DFT results

* monoclinic Ca1 O8 Sb2 Sn1 (space group No. 12): SevenNet-l3i5+D3(BJ) (machine-learned potential) frequency of the lowest Γ-point optical mode (negative values denote imaginary frequencies) 75.89 cm-1
* rhombohedral Cd6 S5 Te1 (space group No. 146), uniaxially strained by +0.5% along [1-100]: EV93 directionally averaged hole effective mass (harmonic mean) 0.555 m0
* C12H12Cl4CuN2 (space group P-1): r2SCAN+D3(BJ) unit-cell edge length a 6.732 Å, unit-cell edge length b 7.127 Å, unit-cell edge length c 8.087 Å, volumetric mass density 1.860 g/cm³, avg. NN distance r$_{NN}$ 1.289 Å; vs experiment: a = 8.506, b = 8.68, c = 11.71 Å (single crystal, 165 K, single-crystal X-ray diffraction, on the paper's own axes)
* tetragonal La3 O7 V2 (space group No. 139): AM05+SOC (remark: not the ground state) density of states within about 0.4 eV of the Fermi energy 0.548 states/eV per atom, highest atom-resolved orbital moment m$_L$ in absolute value 0.015 μ_B